Calculated properties

formula, symmetry, theory, remark, net magnetic moment [μB per atom], lab value
hexagonal TiCo3Si2, P6/mmm, r2SCAN, -, 0.1, -
rhombohedral NaZn4Sb3, R-3m, r2SCAN, -, 0.0, -
tetragonal WPd8, I4/mmm, PBE, -, 0.0, -
rhombohedral Ca2LaLuO5, R3m, r2SCAN, -, 0.0, -
CrTe2, R-3m, r2SCAN, the magnetic order is undecided, 0.8, CrTe2 (P-3m1): saturation moment per atom 0.5667 μB
orthorhombic RbDyZnTe3, Cmcm, r2SCAN, 4f moments left out, 0.0, -
tetragonal HgSnPo, P4/nmm, r2SCAN+rVV10, -, 0.0, -
monoclinic AlAsO3, P21/c, r2SCAN+rVV10, -, 0.0, -
orthorhombic CdMnO3, Pnma, PBE, -, 0.0, -
rhombohedral K2BiRuO6, R-3, r2SCAN, -, 0.0, -
cubic HfTaV4, F-43m, PBE, -, 0.0, -
orthorhombic ordered ZrI0.5Br2.5, Amm2, r2SCAN+rVV10, -, 0.0, -